Computed values

When Ga₅Sb₃Se₃ (Pmm2) is calculated with PET-MAD-S 1.6 (machine-learned potential) (remark: without LO-TO splitting), the highest Γ-point phonon frequency is 274 cm⁻¹. When Ba₄ZnO₅ (I4) is calculated with DFT (r2SCAN), the hole effective mass (harmonic mean over directions) is 1.565 m0. We ran DFT (PBEsol) on YAgO₂ (P6₃/mmc) and found that its average volume per atom is 16 A^3/atom. When Al₂PAs (P1) is calculated with GFN1-xTB (tight binding), the total-energy difference E − E(ordered I4̄2d) is 3.428 meV per atom. We ran rev-vdW-DF2 on Ga₄N₂AsSb (Pmm2) and found that its mean density of states in a window of roughly ±0.2 eV centred on EF is 0.193 states/eV per atom. When Cu₂HgSiS₄ (I4̄2m) (under 4 GPa pressure) is calculated with OFR2, the effective mass of electrons is 0.17 m0. When C₈H₈OS₂ (P1̄) ((001) plane strained biaxially by +0.5%) is calculated with r²SCAN+D3(BJ), the maximum first-shell C–neighbour separation r_max is 1.503 Å and the strain perpendicular to the (001) plane is -0.195 %. When MoRuCo₄ (F4̄3m) is calculated with PET-OMat-S (machine-learned potential), the E_form is 0.1 eV atom⁻¹. We ran vdW-DF-cx on a sheet of CdSn5O6 (remark: doubtful) and found that its CBM depth below vacuum is 3.4 eV. When ZrPtS4 (P-1) is calculated with GW (G0W0 from r²SCAN), the theoretical band gap Eg is 2.1 eV. When EuPtGe₃ (I4mm) is calculated with DFT (PBEsol), the cell length a is 4.439 Å, the cell length c is 9.951 Å, the density ρ is 9.570 g/cm³ and the nearest-neighbor distance averaged over all atoms is 2.610 Å. Experimentally, it has a = 4.475, c = 10.115 Å (powder X-ray diffraction). When ScHfTaO₆ (P3̄1c) ((0001) plane strained biaxially by -2.25%) is calculated with hybrid DFT (HSE06), the average volume per atom is 12 A^3/atom. When ScW₅ (C2/m) is calculated with DFT (r2SCAN), the density ρ is 16.21 g/cm³, the nearest-neighbor distance averaged over all atoms is 2.725 Å, the cell length a is 10.20 Å, the length of lattice vector b is 3.181 Å, the cell length c is 6.424 Å and the lattice angle β of the conventional cell is 108.6 degrees. When Hf₄Fe₃Co (P4/mmm) is calculated with TASK, the mean density of states in a window of roughly ±0.2 eV centred on EF is 0.660 states/eV per atom, the spin polarization near EF is -31.61 % and the max. atomic spin moment ms is 2.075 Bohr magnetons. We ran MS1 on ZrTi₆Sn₄ (R3̄m) ((0001) in-plane biaxial strain of +2%, no out-of-plane cell relaxation) and found that its mean density of states in a window of roughly ±0.4 eV centred on EF is 1.032 states/eV per atom. When W₂IrRh₃Al₂ (Cmmm) is calculated with PET-OMAD-S (machine-learned potential), the E_form is -0.6 eV atom⁻¹. We ran MGGAC on Pb2Hf2ZrO8 (C2/m) (at 20 GPa) (remark: doubtful) and found that its hole effective mass (harmonic mean over directions) is 0.751 m0. When SrMg₂Ir₄Si₄ (I4̄2m) (uniaxial ε_[100] = -3%, ε⊥ = 0) is calculated with DFT (r2SCAN), the nearest-neighbor distance averaged over all atoms is 2.437 Å, the min. Si–1NN distance is 2.261 Å and the maximum first-shell Si–neighbour separation r_max is 2.431 Å. We ran DFT (r2SCAN) on FePd6Sb (P4/mmm) (+1.5% biaxial strain in the (001) plane) and found that its mean density of states in a window of roughly ±0.2 eV centred on EF is 0.543 states/eV per atom, its spin polarization near EF is -40.31 % and its max. atomic spin moment ms is 3.588 Bohr magnetons. When Ag₂ZnCl₄ (Aem2) is calculated with hybrid DFT (HSE06), the theoretical band gap Eg is 3.2 eV. When Li₂CdSi (Fm3̄m) is calculated with SevenNet-0 (machine-learned potential), the lowest optical-branch frequency at the BZ center (negative for an imaginary mode) is 60.40 cm⁻¹. We ran r²SCAN+D3(BJ) on Ge₃Cl₈ (F4̄3c) (under 2 GPa pressure) and found that its effective mass of electrons is 1.13 m0. We ran DFT (r2SCAN) on WMn₂B₄ (Immm) and found that its mean density of states in a window of roughly ±0.2 eV centred on EF is 0.300 states/eV per atom, its spin polarization near EF is -26.68 % and its max. atomic spin moment ms is 2.315 Bohr magnetons. When GaSe2 (P1) (+0.8% uniaxial strain along [100]) is calculated with TASK (remark: doubtful), the hole effective mass (harmonic mean over directions) is 1.036 m0. We ran PBEsol+DMFT on YMn₃Ga₉ (C2/m) (under uniaxial strain of -1.5% in the [001] direction) and found that its maximum dynamically screened moment of a d shell in the paramagnetic state is 1.585 Bohr magnetons, its instantaneous d-shell moment (maximum over sites) is 2.438 Bohr magnetons and its quasiparticle mass renormalization is 2.732. We ran hybrid DFT (HSE06) on Co₃Si (Fm3̄m) (lattice parameters set to Ru₃Si values) and found that its magnetization M is 1.4 μB per atom. We ran DFT (r2SCAN) on ZrTaCoNi3 (Cm) (Cm order with 42% unlike pairs) and found that its E_form is -0.2 eV atom⁻¹. We ran MACE-MPA-0 (machine-learned potential) on CdHgZnS₃ (P3m1) and found that its E_form is -0.5 eV atom⁻¹. We ran RPA@r²SCAN on LaNiO₂ (P4/mmm) (remark: doubtful: it includes the strain energy of another functional's geometry) and found that its E_form is -2.3 eV atom⁻¹. We ran hybrid DFT (HSE06) on CsCl-type CaHg (Pm3̄m) and found that its bulk modulus B is 38 GPa. We ran DFT (r2SCAN) on BaSrNi₂Sn₂ (Cm) ((001) in-plane biaxial strain of +1.5%, no out-of-plane cell relaxation) and found that its mean density of states in a window of roughly ±0.2 eV centred on EF is 0.591 states/eV per atom, its strain energy per atom is 3.654 meV per atom and its average in-plane stress (σxx + σyy)/2 (tensile > 0) is 1.490 GPa. We ran DFT (LDA) on SnBr₂ (P3̄m1) (remark: doubtful: it includes the strain energy of another functional's geometry) and found that its E_form is -1.0 eV atom⁻¹. Experiment gives SnBr2 (Pnma) a formation enthalpy of -61.4 kcal/mol (298 K).